Computed values

Within RPA@PBEsol, Heusler Co2FeSn (Fm-3m) (remark: doubtful: it includes the strain energy of another functional's geometry) is found to have a heat of formation of -0.10 eV/atom.
Within DFT (PBEsol), WVZr (P4/nmm, tetragonal) (remark: without LO-TO splitting) is found to have a highest Γ-point phonon frequency of 281 cm-1.
SnSiSe3 (R-3) was studied in vdW-DF3-opt1, where its heat of formation equals -0.26 eV/atom.
Within MACE-MPA-0 (machine-learned potential), Zn$_{2}$HgCdS$_{4}$ (R3m, rhombohedral) (-3% uniaxial strain parallel to [11-20]) is found to have an energy relative to the unstrained structure of 3.860 meV per atom and a uniaxial stress (tension positive) of -1.781 GPa.
PdPtHf$_{4}$ (P4/mmm, tetragonal) (+2.4% [001] uniaxial strain, lateral dimensions fixed) was studied in DFT-LDA, where its DOS within ~0.2 eV of E$_{F}$ equals 0.612 states/eV per atom.
Li2S (Pnma) was studied in DFT (PBEsol), where its cell volume per atom equals 14.0 Å^3/atom. Measurements on Li2S (Fm-3m) find a volume of 15.62 Å³/atom (diffraction).
Within SG4, AlSnKF$_{6}$ (P1, triclinic) (remark: doubtful) is found to have a directionally averaged hole effective mass (harmonic mean) of 2.149 m_e.
cubic MoBaO$_{3}$ (-0.5% uniaxial strain parallel to [001]) was studied in DFT (r2SCAN), where its crystal density equals 7.101 g/cm3, its mean nearest-neighbor separation equals 2.183 angstrom, its shortest center-to-vertex distance in the Ba coordination polyhedron equals 2.851 angstrom, its distance from barium to the furthest atom in its first coordination sphere equals 2.861 angstrom and its average transverse strain equals 0.173 %. In the lab, unstrained MoBaO3 (perovskite type, Pm-3m) shows a density of 7.079 g/cm³ (X-ray cell volume).
In$_{2}$Al$_{5}$As$_{6}$Bi (R3m, rhombohedral) was studied in DFT (PBEsol), where its computed E$_{gap}$ equals 0.00 eV.
TaNa$_{3}$SeS$_{3}$ (Cm, monoclinic) was studied in hybrid DFT (HSE06), where its heat of formation equals -1.20 eV/atom.
Al$_{7}$PSb$_{6}$ (I-4m2, tetragonal) was studied in DFT (r2SCAN), where its effective mass of electrons equals 0.28 m_e.
Within HLE17, Na$_{2}$KH$_{3}$F$_{6}$ (C2/m, monoclinic) is found to have a computed E$_{gap}$ of 9.03 eV.
SrZrO3 (P63/mmc) was studied in DFT (PBEsol), where its ω$_{max}$(Γ) of the simulation cell equals 871.3 cm-1.
Within r2SCAN+D3(BJ)-ATM, NbScO$_{4}$ (C2/m, monoclinic) is found to have a heat of formation of -3.35 eV/atom.
WTa$_{5}$ (P-3m1, trigonal) was studied in DFT (PBEsol), where its DOS within ~0.2 eV of E$_{F}$ equals 1.118 states/eV per atom.
Within N12-SX, InTlSeI$_{6}$ (I-4, tetragonal) is found to have a computed E$_{gap}$ of 1.74 eV.
Zn$_{6}$TiSc$_{2}$ (P6/mmm, hexagonal) was studied in MS-PBEl (remark: doubtful: it includes the strain energy of another functional's geometry), where its heat of formation equals -0.33 eV/atom.
Within BLYP, Pb$_{3}$CdS$_{4}$ (Pm-3m, cubic) is found to have a θ$_{D}$ from the mean sound velocity of 223.5 K.
Within DFT-LDA, CdZn2STe2 (C222) is found to have a DOS within ~0.2 eV of E$_{F}$ of 0.021 states/eV per atom.
Within DFT (PBEsol), B2AsN (P-4m2) (+1.5% biaxial strain in the (001) plane) is found to have a lowest ω$_{opt}$(Γ) (< 0 if imaginary) of 303.9 cm-1.
Within WC, SbGaPAs (R3m) (remark: doubtful: it includes the strain energy of another functional's geometry) is found to have a heat of formation of 0.09 eV/atom.
Within hybrid DFT (HSE06), PtRu (Pmma, orthorhombic) is found to have a cell volume per atom of 14.2 Å^3/atom.
Within DFT (PBEsol), PdTiZr (P4/nmm, tetragonal) is found to have a DOS within ~0.2 eV of E$_{F}$ of 0.834 states/eV per atom.
B1 PbS (applied [110]–[001] shear of +1.5%) was studied in hybrid DFT (HSE06), where its computed E$_{gap}$ equals 0.69 eV. In experiments on unstrained PbS (Fm-3m), the band gap is 0.41 eV (direct).
Within BEEF-vdW, In$_{2}$Ru$_{2}$LaB (P4/mmm, tetragonal) is found to have a DOS within ~0.2 eV of E$_{F}$ of 0.386 states/eV per atom.
Within DFT-LDA, InCaSiH (P3m1, trigonal) (remark: doubtful: the gap is so narrow that the bands may be inverted) is found to have a directionally averaged hole effective mass (harmonic mean) of 0.350 m_e.
A15 W was studied in PET-OMAD-S (machine-learned potential), where its VRH shear modulus G equals 133.4 GPa, its Young's modulus E in the Hill approximation equals 349.4 GPa, its second-order elastic constant C$_{11}$ equals 555.7 GPa, its second-order elastic constant C$_{12}$ equals 180.2 GPa, its second-order elastic constant C$_{44}$ equals 105.8 GPa and its ν$_{VRH}$ equals 0.309. Experimentally, W (Im-3m) has a Poisson's ratio of 0.28 (polycrystal, 295 K). Experimentally, W (bcc, Im-3m) has a shear modulus of 161 GPa and a Young's modulus of 410 GPa.
full-Heusler Ru$_{2}$VSi (under an applied pressure of 5 GPa) was studied in DFT (r2SCAN) (remark: not the ground state), where its cell volume per atom equals 12.6 Å^3/atom.
Within DFT (r2SCAN), ZnAu$_{3}$La$_{4}$ (P4/mmm, tetragonal) (under an applied pressure of 8 GPa) is found to have a cell volume per atom of 24.2 Å^3/atom.
Within MS1, RuNO$_{2}$F$_{6}$ (Cmmm, orthorhombic) (under an applied pressure of 6 GPa) (remark: doubtful: differences from other cells or methods may come from unequal k-meshes, smearings or other settings) is found to have a largest atomic spin magnetic moment of 2.139 μB.
In$_{4}$As$_{3}$Bi (P-43m, cubic) was studied in DFT (PBEsol), where its heat of formation equals -0.10 eV/atom.
Within DFT (r2SCAN), Zr2N (P-31m) is found to have a cell volume per atom of 16.0 Å^3/atom.